{"compound": "calcium rhenium germanide (CaRe2Ge2)", "space_group": "I4/mmm", "method": "r2SCAN", "E_form [eV/atom]": -0.12}
{"compound": "FeCrRh2O6", "space_group": "R3", "method": "r2SCANh", "energy gap at the r²SCANh level [eV]": 2.02, "minimum direct gap minus fundamental gap from r2SCANh [eV]": 0.14}
{"compound": "CaMn3GeO8", "space_group": "Cm", "method": "r2SCAN", "maximum local moment m_max [μB]": 4.09, "volume magnetization μ0M [T]": 0.08, "energy of the lowest non-ferromagnetic order relative to the ferromagnetic state [meV per magnetic atom]": -20}
{"compound": "lithium neodymium tungsten oxide (LiNd2WO6)", "space_group": "P2_1/c", "method": "PBE", "ρ [g/cm3]": 7.59, "decomposition energy (negative if stable) [meV per atom]": 85, "Fermi-level density of states [per eV per atom]": 0.13}
{"compound": "potassium magnesium arsenide (K2MgAs2)", "space_group": "P-42_1m", "method": "HSEsol", "E_form [eV/atom]": -0.50}
{"compound": "potassium manganese nickel phosphide (K3Mn2NiP3)", "space_group": "P4/nmm", "method": "r2SCAN", "E_form [eV/atom]": -0.61}
{"compound": "barium iron oxide (BaFeO3)", "space_group": "P-3m1", "expt.": "BaFeO3 (cubic perovskite, Pm-3m): saturation moment per atom 0.7 μB (powder, in a saturating field, magnetisation)", "method": "r2SCAN+U", "maximum local moment m_max [μB]": 3.89, "volume magnetization μ0M [T]": 0.00, "energy of the lowest non-ferromagnetic order relative to the ferromagnetic state [meV per magnetic atom]": -96}
{"compound": "RbBrF2", "space_group": "I4/mcm", "method": "diffusion Monte Carlo on cohesion (with LDA's fixed nodes)", "diffusion Monte Carlo cohesive energy [eV/atom]": 2.66}
{"compound": "LaNiC2 (lanthanum nickel dicarbide)", "space_group": "I4_1md", "method": "r2SCAN", "total magnetic moment per atom [μB/atom]": 0.13}
{"compound": "SnI2F2", "space_group": "C2/m", "method": "HSE06", "calculated E_gap [eV]": 1.91}
{"compound": "beryllium zirconium nitride (BeZrN2)", "space_group": "P3m1", "method": "r2SCAN", "E_form [eV/atom]": -1.37}
{"compound": "Co3Hf3SbTe3", "space_group": "R3m", "method": "HSE06", "calculated E_gap [eV]": 0.00}
{"compound": "Si (elemental silicon)", "space_group": "P6_122", "expt.": "Si (Fd-3m): cohesive energy 439 kJ/mol (enthalpy of atomization); Si (phase not stated): density 2.33 g/cm³ (p+ diffused layer)", "method": "r2SCAN", "ρ [g/cm3]": 2.13, "decomposition energy (negative if stable) [meV per atom]": 74, "atomization energy per atom [eV/atom]": 4.59}
{"compound": "thallium aluminum fluoride (Tl2AlF5)", "space_group": "P4/mbm", "method": "r2SCAN", "total magnetic moment per atom [μB/atom]": 0.00}
{"compound": "iron chromium telluride (FeCr2Te4)", "space_group": "C2/m", "method": "r2SCAN+rVV10", "maximum local moment m_max [μB]": 3.25, "volume magnetization μ0M [T]": 0.67, "abs(P(EF)) [%]": 36, "energy of the lowest non-ferromagnetic order relative to the ferromagnetic state [meV per magnetic atom]": 16}
{"compound": "CeGdAs", "space_group": "I4/mmm", "method": "r2SCAN", "total magnetic moment per atom [μB/atom]": 2.28}
{"compound": "Li2(N3)Cl", "space_group": "Pmn21", "method": "PBE", "total magnetic moment per atom [μB/atom]": 0.00}
{"compound": "Hf2Ta3Ge3C", "space_group": "P63/mcm", "method": "r2SCAN", "ρ [g/cm3]": 13.23, "decomposition energy (negative if stable) [meV per atom]": 127, "atomization energy per atom [eV/atom]": 6.75, "Fermi-level density of states [per eV per atom]": 0.55}
{"compound": "potassium iron titanium selenide (KFeTi2Se5)", "space_group": "P2_1/m", "method": "r2SCAN", "ρ [g/cm3]": 4.74, "decomposition energy (negative if stable) [meV per atom]": 33, "atomization energy per atom [eV/atom]": 4.21, "Fermi-level density of states [per eV per atom]": 0.29}
{"compound": "potassium copper arsenide (K2CuAs)", "space_group": "Cmcm", "method": "r2SCAN with spin-orbit coupling", "signed inversion gap at the r2SCAN level (positive if normal, negative if inverted) [eV]": 1.46}
{"compound": "lithium silver manganese bromide (LiAgMnBr4)", "space_group": "P2/m", "method": "r2SCAN+U+rVV10", "atomic volume [Å^3/atom]": 24.7}
{"compound": "chalcopyrite copper aluminum selenide", "expt.": "electronic permittivity 6.3 (298 K, from refractive index squared)", "method": "r2SCAN", "r2SCAN-calculated ε_inf": 6.96}
{"compound": "cadmium manganese sulfide (Cd2Mn3S5)", "space_group": "R3m", "method": "r2SCAN+rVV10", "total magnetic moment per atom [μB/atom]": 0.00}
{"compound": "praseodymium yttrium sulfide (PrYS3)", "space_group": "R32", "method": "r2SCAN", "atomic volume [Å^3/atom]": 27.1}
{"compound": "La3CBi", "space_group": "Pm-3m", "method": "r2SCAN", "atomic volume [Å^3/atom]": 28.5}
{"compound": "cobalt zinc hydride (Co3ZnH)", "space_group": "P3m1", "method": "PBEsol", "calculated E_gap [eV]": 0.00}
{"compound": "Bi2O2S (bismuth oxysulphide)", "space_group": "Pnnm", "method": "HSE06", "calculated Eg^dir [eV]": 1.85}
{"compound": "CuPt-ordered InGaP2", "space_group": "R3m", "method": "r2SCAN+rVV10", "E_form [eV/atom]": -0.39}
{"compound": "Li3PS4 (lithium tetrathiophosphate)", "space_group": "Pmn2_1", "method": "G0W0 from r2SCAN", "calculated difference between the direct and fundamental G0W0 band gaps without excitonic effects [eV]": 0.00}
{"compound": "zirconium boride (ZrB6)", "space_group": "Pm-3m", "method": "r2SCAN", "total magnetic moment per atom [μB/atom]": 0.00}
{"compound": "lithium bismuth sulfide (Li3BiS4)", "space_group": "I-42m", "method": "HSE06", "atomic volume [Å^3/atom]": 22.4}
{"compound": "NH4GeBr3", "space_group": "R3m", "method": "r2SCAN+D4", "ρ [g/cm3]": 3.08, "decomposition energy (negative if stable) [meV per atom]": 12}